{"formula": "orthorhombic Fe6Co5Ni", "sg": "Cmmm", "xc": "WC", "net magnetic moment [μB per atom]": 2.16}
{"formula": "cubic dicesium tin hexaiodide", "sg": "Fm-3m", "xc": "WC", "volume [Å³ per atom]": 40.8, "measured": "volume = 43.67 Å³/atom (293 K, diffraction)"}
{"formula": "rhombohedral Cr3MnSi4", "sg": "R3", "case": "-1.6% (0001) biaxial strain", "xc": "DFT-LDA", "density of states within about 0.2 eV of the Fermi level [states/eV per atom]": 1.062, "spin polarisation near the Fermi level [%]": 2.97, "energy relative to the unstrained cell [meV/atom]": 9.266, "mean in-plane stress, positive in tension [GPa]": -7.886}
{"formula": "PtCoOSe", "sg": "R3m", "case": "-3.6% biaxial strain in the (10-10) plane", "xc": "PET-OMAD-S (machine-learned potential)", "energy relative to the unstrained cell [meV/atom]": 36.97, "mean in-plane stress, positive in tension [GPa]": -12.10}
{"formula": "trigonal ordered Sn0.625Si0.375", "sg": "P3m1", "xc": "SevenNet-l3i5 (machine-learned potential)", "lowest optical phonon at the zone centre (negative if imaginary) [cm⁻¹]": 25.52}
{"formula": "orthorhombic LaScAl2O6", "sg": "Imm2", "case": "+4.5% biaxial strain parallel to (010), zero out-of-plane strain", "xc": "DFT (PBEsol)", "mean distance to the nearest neighbour [Å]": 2.003, "shortest distance from Sc to its first shell of neighbours [Å]": 2.170, "longest distance from Sc to its first shell of neighbours [Å]": 2.292}
{"formula": "orthorhombic ordered Ta0.375Nb0.625N", "sg": "Imm2", "case": "uniaxial strain ε = +2.4% along [001]", "xc": "PET-OMAD-S (machine-learned potential)", "energy relative to the unstrained cell [meV/atom]": 7.174, "uniaxial stress, positive in tension [GPa]": 9.122}
{"formula": "monoclinic InBNAs", "sg": "Cm", "xc": "PBE+D3(BJ)", "mean distance from the As site to its 2 nearest neighbours [Å]": 1.987}
{"formula": "ordered HfSe1.5S0.5", "case": "2D form", "xc": "DFT (PBE)", "electron affinity [eV]": 5.02}
{"formula": "NbN", "sg": "Fm-3m", "xc": "WC", "mean Fermi velocity [10⁵ m/s]": 9.028}
{"formula": "trigonal ZrMoN2", "sg": "P-3m1", "case": "uniaxial strain ε = +1% along [1-100]", "xc": "MACE-MPA-0 (machine-learned potential)", "volume [Å³ per atom]": 11.4}
{"formula": "HgTeWO6", "sg": "P-421m", "xc": "r²SCAN+rVV10", "calculated smallest direct gap [eV]": 2.866}
{"formula": "lonsdaleite (carbon)", "sg": "P63/mmc", "xc": "DFT (PBEsol)", "bulk modulus [GPa]": 450, "measured": "C (diamond): bulk modulus = 443 GPa (isothermal)"}
{"formula": "rhombohedral ZrGeSi4N8", "sg": "R3m", "case": "-1% (11-20) biaxial strain", "xc": "DFT (PBE)", "volume [Å³ per atom]": 9.6}
{"formula": "tetragonal NaAlSi", "sg": "P4/nmm", "xc": "DFT (PBEsol)", "lattice constant a [Å]": 4.106, "lattice constant c [Å]": 7.300, "density [g/cm³]": 2.106, "mean distance to the nearest neighbour [Å]": 2.744, "measured": "a = 4.122, c = 7.363 Å (anti-PbFCl type, tetragonal, XRD)"}
{"formula": "hexagonal disodium peroxide", "sg": "P-62m", "case": "-0.8% (11-20) biaxial strain", "xc": "DFT (PBE)", "lattice constant a [Å]": 6.248, "lattice constant c [Å]": 4.472, "density [g/cm³]": 2.553, "mean distance to the nearest neighbour [Å]": 1.960, "shortest distance from Na to its first shell of neighbours [Å]": 2.329, "longest distance from Na to its first shell of neighbours [Å]": 2.485, "measured": "unstrained NaO (P-62m): a = 6.22, c = 4.47 Å, density = 2.61 g/cm³"}